Computed values

r²SCAN+rVV10 run on orthorhombic vanadium(V) fluoride (VF5) (space group Pnma) finished: ΔEf = -2.95 eV/atom [measured: formation enthalpy -1481 kJ/mol (orthorhombic)]
r²SCAN+rVV10 run on orthorhombic ordered In0.5Al0.5Sb (space group Pna21) finished: crystal density = 5.04 g/cc, energy relative to competing phases = 7 meV per atom, cohesive energy per atom = 3.21 eV/atom
r²SCAN+rVV10 run on orthorhombic PdK2Cs2Te2Cl2 (space group Cmmm) finished: magnetic moment per atom = 0.00 μB/atom
r²SCAN run on triclinic Pt2BaO4 (space group P-1), no spin finished: ΔEf = -1.35 eV/atom
r²SCAN run on La2Zr3N6 (space group C2/m) finished: bulk modulus B = 162 GPa
r²SCAN run on cubic MgTl2O4 (space group Fd-3m), (100) surface (remark: may be polar) finished: surface energy σ = 1.13 J m-2
r²SCAN+rVV10 run on trigonal TaHg2F6 (space group P-31m) finished: crystal density = 7.96 g/cc, energy relative to competing phases = 22 meV per atom, cohesive energy per atom = 4.34 eV/atom, total density of states (TDOS) at EF = 0.06 per eV per atom
r²SCAN run on Sc2CdS4 thiospinel, (310) surface finished: surface energy σ = 0.76 J m-2
r²SCAN, against HSE06's band edges run on cubic boron nitride, hydrogen in an interstitial position finished: donor ionisation energy (EC − ED) = 1.77 eV, acceptor CTL w.r.t. VBM = 4.03 eV, energy separation between the deepest defect level and the nearest band edge = 1.77 eV, formation energy of H_i⁺ at the VBM = 2.02 eV
r²SCAN run on Fe2MnSi (space group P42/mmc), (112) surface finished: surface energy σ = 1.47 J m-2
r²SCAN+rVV10 run on SrPdS2 (space group I41/amd), neutral S vacancy finished: vacancy-induced Δμ_tot = 0.00 μ_B
r²SCAN run on cubic Zr3Rh4Te4 (space group P-43m) finished: crystal density = 7.98 g/cc, energy relative to competing phases = -76 meV per atom, cohesive energy per atom = 5.31 eV/atom
rev-vdW-DF2 run on hexagonal Ge2As2Te5 (space group P63mc) finished: ΔEf = -0.04 eV/atom
rev-vdW-DF2 run on 3R-tantalum disulphide (space group R3m) finished: magnetic moment per atom = 0.00 μB/atom
HSE06 run on orthorhombic sodium digermanate (Na2Ge2O5) (space group Pbca) finished: theoretical energy gap = 4.57 eV
r²SCAN run on monoclinic Al2Mg21O24 (space group C2/m) finished: magnetic moment per atom = 0.00 μB/atom
HSE06 run on rhombohedral YTlTeSe (space group R3m) finished: theoretical min. direct gap = 2.36 eV, theoretical fundamental gap including spin–orbit effects = 1.27 eV
r²SCAN+U run on tetragonal ferrous chromite finished: bulk modulus B = 193 GPa [measured: FeCr2O4 (normal spinel, Fd-3m): bulk modulus 184.8 GPa (literature compression study)]
r²SCAN+D4 run on Bi10Se3 (space group R-3m) finished: G = 12 GPa, Young modulus = 33 GPa
a fit to the RPA's screening (on r²SCAN's bands) run on Al2SbAs (space group P-4m2) finished: range-separation parameter μ = 1.15 Å⁻¹
r²SCAN run on tetragonal TaZnMgLaO6 (space group P42/n) finished: volume = 11.8 Å^3/atom
r²SCAN run on cubic HfSrBaGeO6 (space group F-43m) finished: ΔEf = -3.05 eV/atom
r²SCAN run on Ba2C20F3 (space group Pmmm) finished: ΔEf = -0.72 eV/atom
r²SCAN run on hexagonal IrNb3B4 (space group P-6m2) finished: G = 153 GPa, Young modulus = 388 GPa